DFT results

r²SCAN gives AlB4N5 (Imm2) (remark: without LO-TO splitting) an ω_max(Γ) of 1163 cm⁻¹.
DFT-LDA predicts that OsAlO4 (P21/c) has an average volume per atom of 9.6 Å3/atom.
SevenNet-0 (machine-learned potential) predicts that L12 Ni3Fe (-1% uniaxial strain along [110]) has a total energy per atom referenced to zero strain of 0.492 meV/atom and a uniaxial tensile stress (negative in compression) of -1.475 GPa.
HSE gives CuO (Pca21) (on the lattice of SnO) a magnetization M of 0.50 μB/atom.
r²SCAN gives Hf2In2N (R-3m) an average volume per atom of 18.6 Å3/atom.
GGA-PBEsol predicts that MgZnSeTe (Cc) has an average volume per atom of 27.2 Å3/atom.
GGA-PBEsol predicts that VNb3CN3 (P3m1) has an elastic stiffness c33 of 809.2 GPa, an elastic stiffness c44 of 183.4 GPa, a ν_H of 0.246, an aggregate compressional wave velocity V_P of 8.700 km s⁻¹, a polycrystalline transverse sound velocity of 5.050 km s⁻¹ and a θ_D from elastic constants of 767.7 K.
optB88-vdW gives SrLiBi (P-6m2) a formation enthalpy of -0.79 eV per atom.
HISS predicts that Ba2Cd2O2SeTe (P3m1) (on the lattice of Ba2Zn2O2SeTe) has a calculated direct band gap of 2.239 eV.
OFR2 gives CuAuTe2 (P3m1) an average volume per atom of 26.4 Å3/atom.
HSE06+BSE predicts that ZnO2 (Pa-3) (+1% biaxial strain in the (001) plane) has a lowest direct exciton binding energy of 1.028 eV, an energy of the first bright exciton of 3.546 eV and an index of refraction n at a wavelength of 589 nm accounting for electron-hole attraction of 1.907.
PET-OMAD-S (machine-learned potential) gives In4Ga3Sb3As4 (R3m) an average volume per atom of 28.4 Å3/atom.
r²SCAN predicts that ordered Sn0.5Ge0.5 (C2/m) has a ⟨d_NN⟩ (Sn site, 4-fold coordination) of 2.722 Å.
DD-RSH-CAM predicts that PbCd2Se3 (Imm2) has a calculated bandgap energy of 2.51 eV.
HISS predicts that Sc2InAl2N5 (C2/m) (-1% biaxial strain in the (001) plane) has a calculated direct band gap of 3.896 eV.
r²SCAN-L predicts that Ca2AgO6I (R3) has an electron effective mass of 0.51 m_e.
GGA-PBEsol gives GaVO4 (I-4) (remark: doubtful) a hole eff. mass (directional harmonic avg.) of 4.444 m_e and a ν_H of 0.152.
DFT-LDA gives SnGePb (P3m1) (remark: without LO-TO splitting) an ω_max(Γ) of 217 cm⁻¹.
HSE gives Mo6SiAs (Pm-3) a calculated bandgap energy of 0.00 eV.
r²SCAN+D4 predicts that Ag3Cu (Pmm2) has an average volume per atom of 15.7 Å3/atom.
HSE gives In3AlP2Sb2 (P3m1) a formation enthalpy of -0.27 eV per atom.
As measured, Ga0.4Al0.6N (alloy, P63mc) has a band gap of 5.0 eV (film, 10 K, band-edge photoluminescence peak). GW (G0W0 from r²SCAN) gives ordered Ga0.4Al0.6N (R3m) (-1.2% biaxial strain in the (0001) plane) a calculated direct band gap of 4.605 eV.
HSE predicts that AlBN2 (Pmc21) (-0.5% biaxial strain in the (001) plane) has a calculated bandgap energy of 5.56 eV.
GGA-PBEsol gives Cd4Zn2Se5Te (P3m1) (at 0.5 GPa) a wavenumber of the lowest-lying optical phonon at the Brillouin zone centre (negative if imaginary) of 21.10 cm⁻¹.